Calculated properties

| formula | symmetry | system | method | result | experimental value |
|---|---|---|---|---|---|
| hafnium zirconium titanium nitride HfZrTiN3 | #107 | - | DFT (PBEsol) | unit cell dimension a 3.141 angstrom; c 13.33 angstrom; theoretical density 9.076 g/cm³; ⟨dNN⟩ 2.170 angstrom | - |
| zincblende BP | - | +1% uniaxial deformation along [111] | GW (G0W0 from PBE) | calculated lowest direct bandgap 4.156 eV | BP (F-43m): smallest direct gap = 4.25 eV (film, photo- and electroreflectance) |
| intermetallic TaWNb2 | #216 | - | DFT (PBE) | wavenumber of the lowest-lying optical phonon at the Brillouin zone centre (negative if imaginary) 159.8 cm-1 | - |
| CsCl-type CsBr | Pm-3m | at 4 GPa | DFT (PBEsol) | B0 35 GPa | CsBr (CsCl structure, Pm-3m) at ambient pressure: bulk modulus = 15.9 GPa (298 K, adiabatic) |
| cristobalite-like BO4P | - | (001) in-plane biaxial strain of +1% | r2SCAN meta-GGA | average volume per atom 10.7 A^3/atom | unstrained BO4P (I-4): volume = 10.38 Å³/atom (diffraction) |
| half-Heusler LiNZn | - | - | r2SCAN meta-GGA | formation energy per atom -0.43 eV atom⁻¹ | formation enthalpy = -137 kJ/mol (powder, high-temperature oxide melt drop solution calorimetry) |
| magnesium iron bromide Mg2FeBr6 | #225 | - | DFT (PBEsol) | net spin moment 0.06 Bohr magnetons per atom | - |
| D022 TaNi3 | I4/mmm | - | DFT (PBEsol) | electronic density of states near the Fermi level (within about 0.2 eV) 0.370 states/eV per atom; average electron speed at the Fermi level 4.415 10⁵ m/s; GH 103.9 GPa; E_Hill 273.1 GPa; C11 333.2 GPa; C12 218.6 GPa | - |